1. trigonal Hf<sub>2</sub>Sn<sub>2</sub>PtS<sub>10</sub> (P3m1, No. 156): LDA mean atomic volume 20.5 Å^3/atom
2. orthorhombic NiCu<sub>2</sub>Al (Cmmm, No. 65): SevenNet-l3i5 (machine-learned potential) heat of formation -0.21 eV/atom
3. Ti3In2Ga3 (P-6m2): LDA electronic DOS in a window of about ±0.2 eV centered on the Fermi energy 0.738 states/eV per atom
4. ordered W<sub>0.5</sub>Mo<sub>0.5</sub>O<sub>3</sub>, atomically thin sheet: PBE lattice constant a 3.740 Å, unit-cell parameter b 3.776 Å, mean NN distance 1.803 Å, vertical height h between the lowest and highest atoms 6.467 Å, distance from tungsten to the closest atom in its first coordination shell 1.690 Å, longest W bond length in the first coordination shell 1.943 Å
5. Nb (Fm-3m): PBE mean atomic volume 18.7 Å^3/atom [measured: Nb (Im-3m): volume 17.98 Å³/atom (diffraction)]
6. orthorhombic MgZnHgTe<sub>3</sub> (Imm2, No. 44): SCAN CBM effective mass 0.08 m₀
7. trigonal In<sub>2</sub>GaAlN<sub>4</sub> (P3m1, No. 156): vdW-DF-cx calculated minimum direct band gap 0.372 eV
8. BiSbSe2Te, sheet: PW91 E<sub>vac</sub> − E<sub>CBM</sub> 4.76 eV
9. tetragonal ScNbO<sub>4</sub> (P-4m2, No. 115): HSE06 calculated minimum direct band gap 3.589 eV [measured: ScNbO4 (P2/c): optical gap 4.8 eV (from a fit with excitons, not a Tauc plot, at room temperature, by diffuse reflectance, on a powder)]
10. tetragonal ordered In<sub>0.75</sub>Ga<sub>0.25</sub>Te (I422, No. 97), +4.5% biaxial strain in the (001) plane, other dimensions held: PBE directionally averaged hole effective mass (harmonic mean) 0.464 m₀, E<sub>strain</sub> 14.38 meV atom⁻¹, average of the two in-plane principal stresses (tension taken as positive) 1.589 GPa
11. tetragonal HfZr<sub>2</sub>Se<sub>6</sub> (I4/mmm, No. 139): MACE-MPA-0 (machine-learned potential) (remark: without LO-TO splitting) ω<sub>max</sub>(Γ) 174 1/cm
12. Ca3AsPO8 (R3m), +3% uniaxial strain along [11-20]: GLLB-SC CBM effective mass 0.61 m₀
13. monoclinic Cs<sub>2</sub>Ag<sub>2</sub>SiGeO<sub>6</sub> (C2, No. 5): MACE-MPA-0+D3(BJ) (machine-learned potential) heat of formation -1.69 eV/atom
14. osbornite (TiN), +1.2% biaxial strain in the (001) plane: SevenNet-l3i5 (machine-learned potential) lowest zone-centre optic mode frequency (negative when imaginary) 448.7 1/cm
15. cubic BaSrHfTiO<sub>6</sub> (F-43m, No. 216): r2SCANh calculated energy gap 3.79 eV
16. tetragonal BaCaZr<sub>2</sub>O<sub>6</sub> (P4/mmm, No. 123), at 6 GPa: PBE lattice constant a 4.136 Å, length of lattice vector c 8.267 Å, D<sub>calc</sub> 5.351 g/cc, mean NN distance 2.223 Å, distance from oxygen to the closest atom in its first coordination shell 2.022 Å, longest O bond length in the first coordination shell 2.112 Å
17. zinc-blende Si<sub>0.5</sub>Ge<sub>0.5</sub>: GFN1-xTB (tight binding) structural energy difference relative to the Cm form 0.26 meV atom⁻¹
18. rock-salt RbI (Fm-3m): PBE0@PBE calculated minimum direct band gap 5.516 eV [measured: band gap 6.1 eV (rocksalt)]
19. Cd2PI (R3m), -1% biaxial strain in the (0001) plane: PET-OMat-S+D3(BJ) (machine-learned potential) E<sub>strain</sub> 1.868 meV atom⁻¹, average of the two in-plane principal stresses (tension taken as positive) -0.982 GPa
20. cubic PtCu<sub>3</sub> (Pm-3m, No. 221): PET-OMAD-S (machine-learned potential) Hill shear modulus 59.75 GPa, Young's modulus (Voigt–Reuss–Hill average) 161.8 GPa, second-order elastic constant C<sub>11</sub> 226.7 GPa, second-order elastic constant C<sub>12</sub> 163.6 GPa, second-order elastic constant C<sub>44</sub> 91.42 GPa, Poisson's ratio (Voigt–Reuss–Hill average) 0.354
21. orthorhombic SnPbGe<sub>2</sub> (Pmm2, No. 25), +1.6% uniaxial strain along [001], other dimensions held: PBE calculated energy gap 0.00 eV
22. Ge3Sn (P-4m2), +2% biaxial strain in the (100) plane, other dimensions held: LDA calculated energy gap 0.00 eV
23. orthorhombic W<sub>2</sub>ReO<sub>9</sub> (Cmmm, No. 65), +0.75% uniaxial strain along [100]: PET-OMAD-S (machine-learned potential) mean atomic volume 13.6 Å^3/atom
24. monoclinic ordered HfGe<sub>0.5</sub>Si<sub>1.5</sub> (C2, No. 5): PET-OMat-S (machine-learned potential) mean atomic volume 16.7 Å^3/atom